Calculated properties

Task: estimate the MACE-MPA-0 (machine-learned potential) result for B₂CrMo (space group I4̄m2).
Answer: K_0 311 GPa

Q: What does DFT-PBE give for BiILaNa (space group P4/mmm)?
A: The K_0 is 31 GPa.

Q: What does DFT-PBE give for As₂Ga₄PSb (space group Pmm2)?
A: The K_0 is 55 GPa.

Q: What does DFT-PBE give for Ruddlesden-Popper Ba₂O₄Pb?
A: The K_0 is 85 GPa.

Q: What does DFT-PBEsol give for Mo₂VZr (space group P2/m)?
A: The K_0 is 192 GPa.

Q: What does DFT-PBEsol give for Ca₃SeTe₂ (space group P6̄m2)?
A: The K_0 is 43 GPa.

Q: What does DFT-r2SCAN give for AgF₃Rb (space group Pm3̄m)?
A: The K_0 is 69 GPa.

Task: estimate the DFT-PBEsol result for As₂CaMg₂ (space group P3̄m1).
Answer: K_0 53 GPa

Q: What does DFT-PBEsol give for h-NSc?
A: The K_0 is 172 GPa.
In the lab, NSc (Fm-3m) shows a bulk modulus of 221 GPa (powder, synchrotron XRD in a diamond anvil cell to 53.9 GPa).

Q: What does DFT-r2SCAN give for cubic Laves phase Al₂Lu?
A: The K_0 is 91 GPa.

Q: What does PET-OMat-S (machine-learned potential) give for CrMoN₄W₂ (space group Cm)?
A: The K_0 is 341 GPa.

Task: estimate the MACE-MPA-0 (machine-learned potential) result for rocksalt BN.
Answer: K_0 323 GPa
Experimentally, BN (zincblende, F-43m) has a bulk modulus of 387 GPa (X-ray diffraction under pressure).

Task: estimate the DFT (LDA) result for AgNO₃ (space group R3̄c).
Answer: K_0 61 GPa
Experiment gives AgNO3 (Pbca) a bulk modulus of 28.8 GPa.

Task: estimate the PET-OMat-S (machine-learned potential) result for Si₆VW₂ (space group C2/m).
Answer: K_0 198 GPa

Task: estimate the PET-OMat-S (machine-learned potential) result for SrLiMnAs2 (space group I-4m2).
Answer: K_0 43 GPa

Task: estimate the DFT (LDA) result for B2 CoAl (space group Pm-3m).
Answer: K_0 205 GPa
Measurements on CoAl (Pm-3m) find a bulk modulus of 162 GPa (CsCl type).

Task: estimate the DFT-PBE result for GaAlP2 (space group P-4m2).
Answer: K_0 79 GPa

Q: What does PET-OMat-S+D3(BJ) (machine-learned potential) give for C₂SiTi (space group P3m1)?
A: The K_0 is 183 GPa.

Task: estimate the PW91 result for WZ AsGa.
Answer: K_0 61 GPa
Measurements on AsGa (phase not stated) find a bulk modulus of 75.5 GPa (298 K, cubic, from single-crystal elastic constants).

Task: estimate the PET-OMat-S (machine-learned potential) result for HfMoN₂ (space group P3̄m1).
Answer: K_0 274 GPa

Q: What does PET-OMat-S+D3(BJ) (machine-learned potential) give for MgMnTe2 (space group P3m1) (remark: not the ground state)?
A: The K_0 is 39 GPa.

Q: What does DFT-PBEsol give for GeNi₂Zn (space group Fm3̄m)?
A: The K_0 is 176 GPa.

Q: What does PET-OMat-S (machine-learned potential) give for ClLi₄N (space group R3̄m)?
A: The K_0 is 40 GPa.

Q: What does MACE-MPA-0 (machine-learned potential) give for Hg5S4Se (space group R3m)?
A: The K_0 is 46 GPa.